* zinc-blende ZnS, based on the r2SCAN crystal structure: r²SCAN with independent particles and r²SCAN's gap, at long wavelengths n 2.37, birefringence 0.000; vs experiment: refractive index = 2.26 (infrared ATR material); ZnS (wurtzite, P63mc): size of the birefringence = 0.02
* KI (space group Fm-3m): vdW-DF2 (remark: without LO-TO splitting) highest optical phonon frequency at Γ 101 cm^-1; vs experiment: KI (Fm-3m): highest zone-centre phonon = 101 cm⁻¹ (film, far-infrared transmission)
* Cu$_{2}$CdSiS$_{4}$ (space group Pmn2$_{1}$), based on the r2SCAN crystal structure: LC-ωPBE calculated band-gap energy 7.26 eV; vs experiment: band gap = 2.45 eV (orthorhombic)
* Ba$_{2}$Cu$_{3}$O$_{4}$Cl$_{2}$ (space group I4/mmm): r²SCAN0 ΔH$_{f}$ -1.91 eV atom⁻¹
* perovskite YTiO$_{3}$ (space group Pnma): PBEsol, harmonic, on the crystal relaxed again in that (remark: without LO-TO splitting) highest optical phonon frequency at Γ 540 cm^-1; vs experiment: highest zone-centre phonon = 650 cm⁻¹ (single crystal, 80 K, polarized Raman scattering)
* YbAgGe (space group P$\bar{6}$2m): MS2 total magnetic moment per atom 0.05 Bohr magnetons per atom
* B1 ytterbium arsenide: HSE06+D3 total magnetic moment per atom 0.34 Bohr magnetons per atom
* wurtzstannite copper cadmium germanium sulfide: r²SCAN0 average volume per atom 19.8 Å3/atom; vs experiment: volume = 19.85 Å³/atom (diffraction)
* CuSe$_{3}$Br (space group Pmna): r²SCAN+D3, Reuss's bound, as under hydrostatic pressure bulk modulus B$_{0}$ 18 GPa
* LaCu$_{2}$ (space group P6/mmm): HSE06+D3 length of lattice vector a 4.306 Å, c 3.645 Å; vs experiment: a = 4.345, c = 3.819 Å (diffraction)
* BaMn2Sb2 (space group I4/mmm): r²SCAN+D3 (remark: D3 may have made this false; in its own antiferromagnetic order) total magnetic moment per atom 0.00 Bohr magnetons per atom
* 2H-tin disulfide, r2SCAN-D4 optimized structure: r2SCAN ion-clamped dielectric constant 6.61; vs experiment: electronic permittivity = 5.7 (along c, infrared reflectivity)
* hcp magnesium (space group P6$_{3}$/mmc): HSEsol modulus of elasticity in shear (isotropic) 21.0 GPa, isotropic modulus of elasticity E 53.3 GPa, orientation-averaged Poisson's ratio 0.268, elastic constant C$_{11}$ 63.2 GPa, elastic constant C$_{12}$ 27.3 GPa, elastic constant C$_{13}$ 22.5 GPa; vs experiment: shear modulus = 17.3 GPa (A3, 298 K), Young's modulus = 45 GPa (soft), Poisson's ratio = 0.28 (hcp), C11 = 58.5 GPa (single crystal, 298 K, adiabatic), C12 = 25 GPa (hexagonal, single crystal, 293 K, isothermal), C13 = 21.4 GPa (single crystal, 298 K, adiabatic, ultrasonic pulse)
* BiCuOSe (bismuth copper oxyselenide) (space group P4/nmm): r²SCAN+rVV10 speed of sound for longitudinal waves 3.96 km/s, shear wave velocity 2.03 km/s, Θ$_{D}$ 261 K; vs experiment: longitudinal speed of sound = 3.29 km/s (polycrystal, 295 K, ultrasonic pulse-echo), transverse speed of sound = 1.9 km/s (polycrystal, 295 K, ultrasonic pulse-echo), Debye temperature = 243 K (298 K, from elastic constants)
* hausmannite (manganese(II,III) oxide): revPBE+D3 (remark: D3 may have made this false) spin moment at the Mn site 3.74 Bohr magnetons; vs experiment: ordered moment = 4.65 μB (for Mn, the largest, on the Mn²⁺ site, at 4.2 K, by neutron diffraction)
* ThS (space group Fm-3m): optB88-vdW ΔH$_{f}$ -1.95 eV atom⁻¹; vs experiment: formation enthalpy = -395.4 kJ/mol (298.15 K)
* rock-salt tin telluride: optB86b-vdW ΔH$_{f}$ -0.30 eV atom⁻¹; vs experiment: formation enthalpy = -15.04 kcal/mol
* cubic calcium titanate (space group Pm$\bar{3}$m): r2SCAN ΔH$_{f}$ -3.37 eV atom⁻¹; vs experiment: CaTiO3 (Pnma): formation enthalpy = -1660.6 kJ/mol, or -3.4422 eV/atom (298 K)
* cubic thallium iodide: r²SCANh calculated band-gap energy 2.53 eV; vs experiment: TlI (Cmcm): band gap = 2.79 eV
* Be2(BO3)(OH) (space group Pbca): PBE ε(0) 4.8
* NbBr$_{5}$ (niobium pentabromide) (space group P$\bar{1}$): r2SCAN binding energy per atom relative to free atoms 3.21 eV atom⁻¹
* FeSi-type RuGe: BLYP ΔH$_{f}$ -0.08 eV atom⁻¹
* skutterudite CeFe₄P₁₂: vdW-DF-cx length of lattice vector a 7.737 Å; vs experiment: a = 7.792 Å (filled skutterudite, cubic, single crystal, 297 K, X-ray azimuthal scan of 002 reflection)
* Fe$_{3}$Al$_{2}$Si$_{4}$ (space group Cmcm): PBE ΔH$_{f}$ -0.43 eV atom⁻¹
* cristobalite-like boron phosphate, based on the r2SCAN crystal structure: evGW0 calculated smallest direct band-gap energy E$_{g}$,dir 11.91 eV
* PtAs2 (space group Pa-3): BLYP modulus of elasticity in shear (isotropic) 71.0 GPa, isotropic modulus of elasticity E 175 GPa, orientation-averaged Poisson's ratio 0.230, elastic constant C$_{11}$ 238 GPa, elastic constant C$_{12}$ 42.9 GPa, elastic constant C$_{13}$ 42.9 GPa
* spinel zinc chromite, at the r2SCAN-D3 optimized geometry: HSE06 (remark: on the structure from r²SCAN+D3, of the electrons alone, at long wavelengths) n 2.09, birefringence 0.000
* rock-salt SrSe (space group Fm-3m), on the r2SCAN+rVV10 structure: HLE17 calculated smallest direct band-gap energy E$_{g}$,dir 3.67 eV; vs experiment: smallest direct gap = 4.47 eV (NaCl structure, 2 K, at X)
* orthorhombic yttrium fluoride: SCAN ΔH$_{f}$ -4.51 eV atom⁻¹; vs experiment: formation enthalpy = -1718.8 kJ/mol (298 K)
* RhSb3 (space group Im-3): LDA calculated band-gap energy 0.00 eV
* tetragonal neodymium vanadate: r²SCANh (remark: 4f levels left out) calculated smallest direct band-gap energy E$_{g}$,dir 4.29 eV; vs experiment: band gap = 3.72 eV (optical absorption)
* B20 CoSi (space group P213): r²SCANh modulus of elasticity in shear (isotropic) 141 GPa, isotropic modulus of elasticity E 358 GPa, orientation-averaged Poisson's ratio 0.271, elastic constant C$_{11}$ 443 GPa, elastic constant C$_{12}$ 169 GPa, elastic constant C$_{13}$ 169 GPa; vs experiment: C11 = 345.3 GPa (single crystal, 300 K), C12 = 131.3 GPa (single crystal, 300 K)